First-principles data

1. Mn$_{3}$Ni$_{2}$ (space group P4/mmm): PBEsol+DMFT computed band gap 0.00 eV
2. fcc Pt, -3.6% [001] uniaxial strain, lateral dimensions fixed: HSE computed band gap 0.00 eV [lab value: unstrained Pt (Fm-3m): band gap 0 eV (a metal, no gap)]
3. tetragonal WO$_{3}$ (space group P4/nmm): LDA computed band gap 0.36 eV [lab value: WO3 (phase not stated): band gap 2.8 eV (orthorhombic)]
4. LiCd$_{2}$GaS$_{4}$ (space group I-4), biaxially strained by +1.5% in the (001) plane: HSEsol computed band gap 2.78 eV
5. RhSn$_{4}$ (space group P3$_{1}$21), under biaxial strain of +2% in the (11-20) plane, other dimensions fixed: HSE computed band gap 0.00 eV
6. RbCsAg2Te2 (space group P-3m1): B3PW91 computed band gap 1.69 eV
7. La$_{2}$Zr$_{2}$O$_{7}$ (space group Fd-3m), biaxially strained by -1.2% in the (111) plane: HSE computed band gap 5.63 eV
8. YNi$_{4}$SnAl$_{2}$ (space group R-3m), fixed YNi$_{4}$GaAl$_{2}$ cell: vdW-DF2 computed band gap 0.00 eV
9. A15 Ti$_{3}$Ir, uniaxial [001] strain of +1%: BLYP computed band gap 0.00 eV [lab value: unstrained Ti3Ir (Pm-3n): band gap 0 eV (a metal, no gap)]
10. Fe$_{4}$Co$_{8}$In$_{3}$Ga (space group Pm-3m): PBEsol+DMFT computed band gap 0.00 eV
11. MnCu4In3 (space group P3m1), on the lattice of AgCu4In3: r²SCAN computed band gap 0.00 eV
12. Hf$_{2}$FeSi (space group Amm2): TM computed band gap 0.00 eV
13. NbW$_{2}$Al (space group I4/mmm): HSE12s computed band gap 0.00 eV
14. Zr3HfO8 (space group Pmm2), +3% shear strain between [100] and [010]: r²SCAN computed band gap 4.62 eV
15. CdHgZn$_{2}$S$_{4}$ (space group C2): HSE computed band gap 2.09 eV
16. Li2TiI6 (space group P-31m): HSE06+D3 computed band gap 1.84 eV
17. MoIr (space group R-3m): r²SCAN computed band gap 0.00 eV [lab value: MoIr (Pmma): band gap 0 eV (a metal, no gap)]
18. Ca$_{5}$Pt$_{4}$ (space group C2/m), biaxially strained by +2.25% in the (001) plane: r²SCAN-L computed band gap 0.00 eV
19. Li$_{2}$TlGaSe$_{4}$ (space group Fmm2): OFR2 computed band gap 0.83 eV
20. MgCdZn$_{4}$O$_{6}$ (space group P3), biaxially strained by -1.5% in the (0001) plane: HSE computed band gap 2.54 eV
21. P$_{2}$Se$_{3}$ (space group P-3m1), fixed As$_{2}$Se$_{3}$ cell: r²SCAN0 computed band gap 1.18 eV
22. RhNi4 (space group I4/mmm), +2% biaxial strain in the (001) plane: PBEsol+DMFT computed band gap 0.00 eV
23. NaSrGeNbO$_{6}$ (space group F-43m): DD-PBE0 computed band gap 5.05 eV
24. Ge$_{3}$Cl$_{8}$ (space group F-43c), under an applied pressure of 6 GPa: HSE06+D3(BJ) computed band gap 5.08 eV
25. CaMgPH (space group R-3m): HSE computed band gap 2.06 eV
26. ordered Hg$_{0.5}$Zn$_{0.5}$Se (space group Cm), uniaxial [11-20] strain of -0.75%: GGA-PBEsol (remark: doubtful: it relaxed to a cell whose proportions differ from the given one's by over 8%) computed band gap 0.00 eV
27. TiVPtS$_{6}$ (space group Cm): vdW-DF-cx computed band gap 0.00 eV
28. ordered In$_{0.5}$Sc$_{0.5}$N (space group P-6m2): revM06 computed band gap 2.93 eV
29. Ba3OS2 (space group P-3m1), P-3m1 order with 33% unlike pairs: HSE computed band gap 3.09 eV
30. RbCuMnTe$_{2}$ (space group I-4m2), +2.4% [001] uniaxial strain, lateral dimensions fixed: HSE12s computed band gap 2.03 eV
31. C16H10HgN4S4 (space group C2): HSE06+D3 computed band gap 3.58 eV
32. C$_{20}$H$_{28}$O$_{4}$ (space group P-1): TM computed band gap 2.60 eV